DFT results

* Al2TaNbO8 in Cm, cadmium on the aluminum site (CdAl) (site 1 of 2), 1 out of 6: SevenNet-0 (machine-learned potential) substitution energy 6.84 eV
* SrVN2(010) in P21/c, t_film = 7.3 Å: PBEsol surface energy γ 1.53 J m-2
* La4BiSb3 in Pm-3m, Te substituting for Bi, 1 in 4: PBE a 6.566 Å, average distance from the dopant site to its 6 nearest neighbors 3.297 Å, change in average atomic volume -0.271 %
* HfO2 in P42/nmc, neutral Hf vacancy, 24-atom cell: PBEsol total spin magnetic moment of the cell 4 μB, maximum site-projected spin moment 0.603 μB
* In2Ga2N3As in Cm: PET-OMAD-S (machine-learned potential) Hill-averaged shear modulus GH 39.17 GPa, VRH-averaged elastic modulus E 104.3 GPa, Γ-point frequency of the computational cell's topmost phonon branch 508.3 cm-1, In4N3As–Ga4N3As mixing energy (Cm endmembers as reference) 87.16 meV atom⁻¹, νH 0.331, HV (empirical estimate) 5.915 GPa
* LuCuNI(11-20) in P3m1, t_film = 5.6 Å: PET-OMAD-S (machine-learned potential) surface energy γ 0.77 J m-2
* Ti5SnN6 in C2/m, Pb substituting for Ti (site 1 of 3), 1 in 10: PBE average DOS within approximately ±0.4 eV of the Fermi level 0.392 states/eV per atom
* SbVTe4(100) in Pmn21, t_film = 7.2 Å: PBEsol surface energy γ 0.31 J m-2
* Ni2P2Se5S, sheet: PBE (remark: not the ground state) average distance from each atom to its closest neighbor 2.242 Å, thickness d from the bottommost to the topmost atom 3.186 Å, a 6.101 Å, length of lattice vector b 10.64 Å, nearest-neighbor distance averaged over S atoms 2.073 Å, nearest-neighbor distance averaged over Se atoms 2.240 Å
* beta-gallium sesquioxide(100), t_film = 18.2 Å: PBE electron affinity 5.05 eV [observed: electron affinity 4 eV (single crystal, (100) face, photoemission spectroscopy)]
* iron monosulfide in Pnma: WC ΔHf -0.45 eV atom⁻¹ [observed: FeS (α, iron-rich pyrrhotite): formation enthalpy -100 kJ/mol, or -0.5182 eV/atom]
* MoAl2(010) in Cmmm, t_film = 18.2 Å: PBE surface energy γ 1.83 J m-2
* In2Al4AsP5 in P3m1: PBEsol average electron effective mass 0.40 m0
* BiSb3Se2Te4 in Cm, isolated sheet, number of layers: 2: PBE+D3(BJ) average distance from each atom to its closest neighbor 2.983 Å, thickness d from the bottommost to the topmost atom 17.02 Å, average interlayer spacing 9.894 Å
* In2AlPSb2(010) in Imm2, t_film = 4.4 Å: PBEsol VBM depth below vacuum 4.59 eV
* PtNiGe2(100) in Pmn21, t_film = 5.4 Å: r2SCAN+rVV10 (remark: doubtful: it includes the strain energy of another functional's geometry) surface energy γ 1.62 J m-2
* RuNiAl2, (110) film, about 10 Å thick: PBE average DOS within approximately ±0.2 eV of the Fermi level 0.556 states/eV per atom
* chromium diselenide, isolated sheet: PBE average DOS within approximately ±0.4 eV of the Fermi level 0.662 states/eV per atom, spin polarisation near the Fermi level 81.28 %, maximum site-projected spin moment 2.369 μB
* L12 ZrIr3(111), t_film = 6.9 Å: PBE workfunction 4.82 eV
* gold in Fm-3m: r²SCAN mean atomic volume 17.6 A^3/atom [observed: volume 16.96 Å³/atom (diffraction)]
* barium zirconium oxide in Cmmm, nitrogen on the oxygen site (NO) (site 2 of 2), 16.7% N-doped, under +0.8% (110) epitaxial strain: TASK total spin magnetic moment of the cell 1 μB, maximum site-projected spin moment 0.329 μB
* YSc2AlN4 in Cmmm: TPSS (remark: doubtful: the gap is so narrow that the bands may be inverted) average electron effective mass 0.27 m0
* SrPtAs in P63/mmc: LDA ΔHf -1.02 eV atom⁻¹
* Janus SnSSe, isolated sheet, number of layers: 3: HSE06@PBE (remark: doubtful) VBM depth below vacuum 6.11 eV